GaSc3InN5 (space group Imm2) was studied in PET-OMAD-S (machine-learned potential), where its bulk modulus equals 198 GPa.
Within r2SCAN0, Te₂Se (space group R3m) is found to have a calculated smallest direct gap of 1.569 eV.
Within HSE06 hybrid DFT, V₃MoRu₂ (space group P4/mmm) is found to have a density of states within about 0.2 eV of the Fermi level of 0.657 states/eV per atom.
Within r2SCAN+D4, Li6Au2IBr3 (space group C2) (remark: doubtful: it includes the strain energy of another functional's geometry) is found to have a formation energy of -1.2 eV/atom.
TaV2MoSe6 (space group R3) (at 5 GPa) was studied in HSE06 hybrid DFT (remark: doubtful), where its calculated band gap equals 0.5 eV.
Within r2SCAN meta-GGA, NbCo₂B₂ (space group I4/mmm) is found to have a resistivity from phonons at 300 K (in the basal plane) of 20.28 μΩ cm, a resistivity from phonons at 300 K (along c) of 7.971 μΩ cm, an electron-phonon coupling constant λ of 0.379 and an electrons' mean free path at 300 K of 6.343 nm.
Within r2SCAN meta-GGA, V₃Sn (space group P4/mmm) is found to have a resistivity times mean free path, ρλ (in the basal plane) of 13.40 10⁻¹⁶ Ω m² and a resistivity times mean free path, ρλ (along c) of 14.41 10⁻¹⁶ Ω m².
Ca6S5Se (space group C2/m) (-1% uniaxial strain along [100]) was studied in r2SCAN meta-GGA, where its lowest optical phonon at the zone centre (negative if imaginary) equals 129.4 cm⁻¹, its mean electronic relative permittivity equals 4.684 and its long-wavelength refractive index (mean over directions) equals 2.164.
Within DFT (PBEsol), AgHI₂ (space group I4/mcm) is found to have a formation energy of -0.1 eV/atom.
Within SCAN+rVV10, MgY₂ScO (space group P4/mmm) is found to have a density of states within about 0.2 eV of the Fermi level of 0.809 states/eV per atom.
Within SOGGA11, TiNi₂Si₂ (space group P4/mbm) (same cell size and shape as MoNi₂Si₂) (remark: doubtful) is found to have a largest spin moment on one atom of 0.000 μB.
Mg₂Cd₃Se₂Te₃ (space group Imm2) (at 4 GPa) was studied in DFT (PBEsol), where its volume equals 29 Å³/atom.
Within SevenNet-l3i5 (machine-learned potential), Sc₂FeCuCo₄C₂ (space group I4/mmm) (at 8 GPa) (remark: without LO-TO splitting) is found to have a highest zone-center phonon of 628 cm-1.
BaFe2PAs (space group I4mm) was studied in MS-PBEl, where its density of states within about 0.2 eV of the Fermi level equals 0.580 states/eV per atom.
SnGeSeTe (space group R3m) (+3% equibiaxial strain in (0001)) was studied in DFT (PBEsol), where its volume equals 27 Å³/atom.
Within DFT (PBEsol), Ba₂Sr₂AsSbI₂ (space group P2/m) is found to have a lowest optical phonon at the zone centre (negative if imaginary) of 24.62 cm⁻¹.
Within DFT (PBEsol), K₂TlInCl₈ (space group I-4) is found to have a transverse speed of sound in a polycrystal of 1.287 km/s and an elastic Debye temperature of 138.2 K.
NbNi₂Mg (space group P4/mmm) (same cell size and shape as NbNi₂In) was studied in vdW-DF-cx, where its density of states within about 0.2 eV of the Fermi level equals 0.671 states/eV per atom and its mean Fermi velocity equals 3.335 10⁵ m/s.
LaAg₂InO₄ (space group P-3m1) was studied in HSE06 hybrid DFT, where its calculated smallest direct gap equals 2.695 eV.
Within r2SCAN meta-GGA, CoRh₂Au (space group I-4m2) (remark: doubtful: the result may have an error that comes from the set-up or the analysis) is found to have a lowest optical phonon at the zone centre (negative if imaginary) of -451.1 cm⁻¹.
Within DFT (PBEsol), LaNiSi₂ (space group R3m) is found to have a resistivity at 300 K of 40 μΩ cm.
Within LAK, TaWMoP₃ (space group R3) is found to have a density of states within about 0.2 eV of the Fermi level of 0.492 states/eV per atom.
Ga₂Al₃Sb₅ (space group C2) was studied in r2SCAN meta-GGA, where its shear modulus (Hill average) equals 33.18 GPa, its Young's modulus (Hill average) equals 82.92 GPa, its Poisson's ratio (Hill average) equals 0.250, its Vickers hardness (empirical estimate) equals 5.010 GPa and its longitudinal speed of sound in a polycrystal equals 4.599 km/s.
KCrO2 (space group Cmcm) was studied in HSE06 hybrid DFT, where its magnetic moment equals 0.0 μB/atom.
Within DFT (PBEsol), ZnGaAlS₂O₂ (space group C2) is found to have a mean electronic relative permittivity of 4.749 and a long-wavelength refractive index (mean over directions) of 2.179.
Within HSE06 hybrid DFT, RbHS (space group P2₁/m) (+1.5% biaxial (010) strain at constant perpendicular cell length) is found to have a calculated band gap of 4.2 eV.
Au₂N₂C₂SO (space group Pm) (+1% equibiaxial strain in (001)) was studied in PET-OMat-S+D3(BJ) (machine-learned potential) (remark: without LO-TO splitting), where its highest zone-center phonon equals 2231 cm-1.
Within optPBE-vdW, MgZnSe2 (space group R3m) is found to have a calculated smallest direct gap of 1.520 eV.
Within r2SCAN meta-GGA, Nb₂W₂CN₃ (space group Pmm2) is found to have a formation energy of -0.6 eV/atom.
Within r2SCAN meta-GGA, LaNi2As2 (space group I4/mmm) (-0.75% biaxial strain in the (001) plane) is found to have a lattice constant a of 4.083 Å, a lattice constant c of 10.41 Å, a density of 7.772 g/cm³, a mean distance to the nearest neighbour of 2.525 Å, a shortest distance from Ni to its first shell of neighbours of 2.350 Å and a longest distance from Ni to its first shell of neighbours of 2.350 Å. Experimentally, unstrained LaNi2As2 (tetragonal ThCr2Si2-type, I4/mmm) has c = 9.93 Å (diffraction).
Within HSE06 hybrid DFT, Hf₃TiO₈ (space group C2/m) (-0.8% equibiaxial strain in (001)) is found to have a calculated band gap of 4.2 eV.
Within PBE0, Ag₂CdGeTe₄ (space group I-42m) is found to have a volume of 32 Å³/atom.